Calculated properties

With GW (G0W0@PBEsol), we obtain for half-Heusler ZrPdSn a computed Eg (direct) of 1.555 eV.
Calculations on germanium ditelluride in Fdd2 with DD-r2SCANH yield a computed Eg (direct) of 1.524 eV.
Calculations on Ca4NPTe in Cmcm (on the lattice of Ca4NAsTe) with HISS yield a computed Eg (direct) of 2.277 eV.
With r2SCAN, we obtain for Li2InGaSe2Te2 in C2 a computed Eg (direct) of 2.151 eV.
With HSE06, we obtain for Rb2PdS2 in Immm (+1% uniaxial strain along [100], other dimensions held) a computed Eg (direct) of 2.758 eV.
Calculations on ZrTiGeS6 in P3m1 with evGW0@r2SCAN yield a computed Eg (direct) of 1.861 eV.
With HSE06, we obtain for aluminum monoxycarbide in R-3m (at 6 GPa) a computed Eg (direct) of 1.892 eV.
With r2SCAN-L, we obtain for HfSnO4 in Pmn21 a computed Eg (direct) of 1.575 eV.
Calculations on KRhSe2 in R-3m with evGW0@r2SCAN yield a computed Eg (direct) of 1.737 eV.
Calculations on YAl2N3 in Cmc21 with HSE06 yield a computed Eg (direct) of 3.547 eV.
Measurements on SrZnO2 (Pnma) find a band gap of 3.95 eV (nanostructure, optical absorption edge). With r2SCAN+D4, we obtain for strontium zinc oxide in R-3m (+2% biaxial strain in the (10-10) plane, other dimensions held) a computed Eg (direct) of 3.322 eV.
With DD-r2SCANH, we obtain for PbB2SiO6 in R-3 a computed Eg (direct) of 7.349 eV.
With GW (G0W0@HSE06), we obtain for MgSc2GeO6 in R-3 (on the lattice of MgY2GeO6) a computed Eg (direct) of 6.998 eV.
With PBEsol, we obtain for ordered Ge0.625Si0.375 in Cm (+1% biaxial strain in the (010) plane) a computed Eg (direct) of 0.527 eV.
With DD-r2SCANH, we obtain for BaMg2As2O8 in R-3 (at 6 GPa) a computed Eg (direct) of 7.628 eV.
With r2SCAN0, we obtain for Cs4AuHCl2 in P2/m a computed Eg (direct) of 4.221 eV.